AlCdInO4 (space group Imma) was studied in DFT (PBEsol) (remark: doubtful: it includes the strain energy of another functional's geometry), where its formation energy referenced to the Fd-3m phases of CdIn2O4 and CdAl2O4 equals 30.14 meV per atom.

Within PET-OMat-S (machine-learned potential), a neutral Sc vacancy in Sc4Co7Ge6 (space group Im-3m) (34-atom cell, from the pure elements) is found to have a defect formation energy of 3.66 eV.

Within HSEsol, a tellurium substitutional on chlorine in ClCs4F2I (space group P4/m) (1 out of 4) is found to have a calculated largest eigenvalue gap in the neighborhood of the Fermi level of 2.634 eV, a calculated occupied-unoccupied gap of 1.452 eV, a net μ_spin per cell of 1 μB and a maximum site-projected spin moment of 0.466 μB.

Within DFT (PBE), a neutral Nb vacancy in ilmenite-type LiNbO3 (space group R-3) (40-atom cell) is found to have a calculated largest eigenvalue gap in the neighborhood of the Fermi level of 2.611 eV and a calculated occupied-unoccupied gap of 0.000 eV. As measured, undoped LiNbO3 (R3c) has a band gap of 4.0 eV (approximate).

A neutral tungsten antisite on the silicon site in CSiTaW (space group P-1) (24-atom supercell, +1.2% in-plane biaxial strain, (001)-oriented in the ordered crystal's frame, pure-element reservoirs) was studied in DFT (PBEsol), where its defect formation energy equals 2.34 eV.

Within DFT (PBEsol), MnFePtNi5 (space group Immm) is found to have a N(E) within ~0.4 eV of E_F of 0.863 states/eV per atom, a spin polarisation near the Fermi level of -23.27 % and a maximum site-projected spin moment of 3.144 μB.

the (11-20) Pb2SSe surface (space group R-3m) (8.5 Å thin film) was studied in DFT-LDA, where its E_vac − E_VBM equals 4.72 eV.

The (110) surface of Nb (space group Im-3m) (11.7 Å film) was studied in DFT (PBE), where its work function equals 4.54 eV. Experiment gives the (110) surface of Nb (Im-3m) a work function of 4.63 eV ((110) face).

the (100) Ag2Se surface (space group Cmcm) (9.0 Å thin film) was studied in RPBE (remark: doubtful: it includes the strain energy of another functional's geometry), where its surface energy equals 0.08 J m-2.

the (001) AgAs2CuMg2 surface (space group P-4m2) (13.3 Å thin film) was studied in SevenNet-0 (machine-learned potential), where its surface energy equals 0.35 J m-2.

Within PBE+D3(BJ), a 2D form of Hf3S5Se (space group R3) (1L) is found to have a conduction-band effective mass of 0.40 m0.

A neutral oxygen vacancy (site 4 of 4) in Mg5O6Zn (space group Cmmm) (vs. pure elements, 24 atoms/cell) was studied in DFT-LDA (remark: doubtful: it includes the strain energy of another functional's geometry), where its defect formation energy equals 6.04 eV.

S6Se2Sn3Zr (space group C2/m) was studied in PBE+D3(BJ), where its volume per atom equals 23.1 Å³/atom.

Within HSE06@PBE, the (11-20) GeSi2 surface (space group P-3m1) (film thickness: 7.8 Å, termination: H) is found to have an electron affinity of 3.21 eV.

Within PET-OMat-S (machine-learned potential), Ti substituting for Nb in NbCo2 (space group Fd-3m) (1 in 8) is found to have a substitution energy E_sub of -0.51 eV.

A phosphorus substitutional on silicon (site 6 of 8) in Si2Sn (space group Cm) (P doping level: 6.25%) was studied in DFT (r2SCAN), where its cell parameter a equals 13.59 Å, its lattice constant b equals 4.125 Å, its c-axis length equals 11.54 Å, its average distance from the dopant site to its 4 nearest neighbors equals 2.456 Å and its relative change in mean atomic volume equals -0.335 %.

the (11-20) Al2AsP surface (space group R3m) (11.8 Å thin film) was studied in PBE0@PBE, where its calculated electronic band gap equals 2.39 eV.

An indium substitutional on germanium in a sheet of GeSe4Sn (In doping level: 25%) was studied in DFT (PBE), where its work function equals 5.91 eV.

Within DFT-LDA, a germanium substitutional on arsenic (site 5 of 5) in Al3As5Ga3P (space group P3m1) (1 out of 20) is found to have a cell parameter a of 3.952 Å, a c-axis length of 19.43 Å, an average distance from the dopant site to its 4 nearest neighbors of 2.407 Å and a relative change in mean atomic volume of 0.054 %.

The (100) surface of TiNiGe (space group Pnma) (9.3 Å film) was studied in DFT (PBE), where its work function equals 2.68 eV.

Within DFT (PBEsol), the neutral oxygen self-interstitial in θ-Al2O3 (space group C2/m) (periodic cell with 30 atoms) is found to have a largest displacement magnitude among host-lattice atoms of 0.329 Å.

Within vdW-DF2, an antimony substitutional on silicon (site 2 of 3) in 6H-CSi (space group P63mc) (1 out of 24) is found to have a calculated largest eigenvalue gap in the neighborhood of the Fermi level of 2.212 eV and a calculated occupied-unoccupied gap of 0.000 eV. As measured, undoped CSi (6H, P63mc) has a band gap of 3.0 eV (298 K).

A neutral cadmium vacancy (site 1 of 2) in Cd3Se2Te2Zn (space group Cmm2) (vs. pure elements, 32 atoms/cell) was studied in DFT (PBE), where its defect formation energy equals 2.69 eV.

the (100) GaN3Sc2 surface (space group Cmc21) (10.7 Å thin film) was studied in DFT (PBEsol), where its electron affinity equals 1.93 eV.

Within DFT (PBEsol), the (11-20) Sc2SeTe2 surface (space group P-6m2) (6.5 Å thin film) is found to have a N(E) within ~0.2 eV of E_F of 0.374 states/eV per atom.

Within DFT (PBEsol), the (001) O2Os surface (space group P42/mnm) (8.0 Å thin film) is found to have a work function of 4.11 eV.

Within DFT (PBEsol), the (0001) Cu3InO2 surface (space group R-3m) (9.8 Å thin film) is found to have a N(E) within ~0.2 eV of E_F of 0.054 states/eV per atom.

A selenium substitutional on tellurium in a sheet of CuTe (1 out of 16) was studied in DFT (r2SCAN) (remark: doubtful: the cells may differ in a second way, such as a distortion that only some of them made, so their differences needn't come from the stated change), where its cell parameter a equals 3.322 Å, its lattice constant b equals 3.958 Å, its thickness between the outermost atoms equals 3.850 Å, its average distance from the dopant site to its 4 nearest neighbors equals 2.423 Å and its areal strain based on area per atom equals 1.165 %.

Within r2SCAN+D4, the (11-20) Hg2MgS2Se surface (space group P3m1) (8.4 Å thin film) (remark: doubtful: it includes the strain energy of another functional's geometry) is found to have a surface energy of 0.39 J m-2.

the (100) GeO4Sn surface (space group P-421m) (4.6 Å thin film) was studied in PBE0@PBE, where its E_vac − E_VBM equals 10.19 eV.

AlGaIn2O6 (space group R3) was studied in SevenNet-l3i5 (machine-learned potential), where its Debye temperature from elastic constants equals 522.0 K.

Within DFT-LDA, rocksalt PbTe is found to have a volume per atom of 32.3 Å³/atom. As measured, PbTe (Fm-3m) has a volume of 33.90 Å³/atom (diffraction).